Simulation summary

According to r2SCAN, O3 Yb1 Zr1 in No. 148 has a formation energy of -3.54 eV per atom.

According to PBE, B2 Fe5 in No. 15 has a net magnetic moment of 1.39 μB per atom.

According to r2SCAN, Eu2Pd4CuAu in P4/mmm has a volume of 18.0 Å³ per atom.

At the PBEsol level, Er1 N2 Tm1 in No. 166 shows a formation energy of -1.95 eV per atom.

At the r2SCAN+rVV10 level, Bi1 F1 O2 Pb1 in No. 62 shows a density of 8.62 g/cm³, an energy above competing phases of 40 meV/atom and a cohesive energy of 4.12 eV/atom.

According to r2SCAN+U, Co2 F6 K1 in No. 31 has a formation energy of -2.45 eV per atom.

At the r2SCAN level, LuYIr8B8 in P-4m2 shows a formation energy of -0.54 eV per atom.

At the PBE level, Cd1 Ti2 in No. 139 shows a formation energy of -0.08 eV per atom.

At the r2SCAN+D4 level, Br2 H6 N1 P1 in No. 12 shows a density of 2.30 g/cm³.

According to HSE06, Au3 Cs1 O2 in No. 164 has a calculated band gap of 3.05 eV.

According to r2SCAN, F1 Li1 Sr1 Te1 in No. 129 has a density of 4.53 g/cm³ and a cohesive energy of 4.19 eV/atom.

According to r2SCAN+rVV10, Bi1 Nd1 O6 Ra2 in No. 12 (remark: 4f moments left out) has a net magnetic moment of 0.00 μB per atom.

At the r2SCAN+U+rVV10 level, lithium manganese(III) oxide (LiMnO2) in No. 2 shows a largest atomic moment of 3.22 μB, a magnetisation of 0.00 T and a lead of parallel spins over the best other order of -69 meV per magnetic atom. When LiMnO2 (Pmmn) is measured, the ordered moment is 3.69 μB (for Mn, at 11 K, by neutron diffraction, on a powder).

At the r2SCAN+rVV10 level, Br1 Cl1 Zr1 in No. 164 shows a calculated excess of a free layer's least direct gap over its band gap of 0.61 eV, a depth of a free layer's highest filled level below the vacuum's of 4.04 eV, a step in the vacuum level across a free layer of 0.36 eV, a calculated excess of a free layer's band gap over the crystal's of 0.52 eV and a net moment of a free layer of 0 μB per nm².

According to PBE, Ga1 Ni1 Zr1 in No. 62 (no spin) has a shear modulus of 55 GPa and a Young's modulus of 146 GPa.

At the r2SCAN+rVV10 level, Cs1 Mg4 P1 Sb2 in No. 123 shows a density of 3.61 g/cm³, an energy above competing phases of 50 meV/atom and a cohesive energy of 2.82 eV/atom.

According to r2SCAN, K1 Na1 Nb1 Nd1 O5 in No. 129 has a volume of 15.1 Å³ per atom.

At the an optimally tuned hybrid with spin-orbit coupling level, Ag3 Bi2 Cs3 in No. 166 shows a calculated band gap of 1.60 eV.

At the r2SCAN+rVV10 level, I1 Pt1 Sb1 in No. 131 shows a shear modulus of 18 GPa and a Young's modulus of 47 GPa.

At the r2SCAN level, TaFeGe in P4/nmm shows a shear modulus of 71 GPa and a Young's modulus of 191 GPa.

At the r2SCAN level, Ba3TiS5 in I4/mcm shows a formation energy of -2.20 eV per atom.

According to r2SCAN, V2Mn4AlAs in P4/mmm has a bulk modulus of 94 GPa.

According to HSE06, As1 Os1 P1 in No. 31 has a calculated least direct gap of 1.74 eV.

At the PBE level, Br2 Hf1 Ho2 O4 in No. 68 shows a density of 7.08 g/cm³ and an energy above competing phases of 47 meV/atom.

At the PBEsol level, TlSe-type InGaTe2 in I4/mcm (compare: elements) shows a volume in PBEsol of 28.46 Å³ per atom and a formation energy in PBEsol of -0.265 eV per atom.

According to r2SCAN+U, CrWO4 in I41md has a density of 7.76 g/cm³.

According to PBE, Gd1 Mg1 Pd1 in No. 189 has a shear modulus of 20.4 GPa and a Young's modulus of 55 GPa.

According to r2SCAN, MgS in R3m has a shear modulus of 26.3 GPa and a Young's modulus of 70 GPa.

At the r2SCAN level, Cu3 O12 Ru4 in No. 204 shows a formation energy of -1.02 eV per atom.

At the HSE06 level, Ba1 Cd1 F1 Sb1 in No. 129 shows a calculated band gap of 0.87 eV.

At the r2SCAN+rVV10 level, KHgAs in P63/mmc shows a density of 6.01 g/cm³, an energy above competing phases of -40 meV/atom, a cohesive energy of 2.03 eV/atom and a states at Fermi level of 0.03 per eV per atom.

At the HSE06 level, Hf2N2Te in I4/mmm shows a calculated least direct gap of 1.82 eV.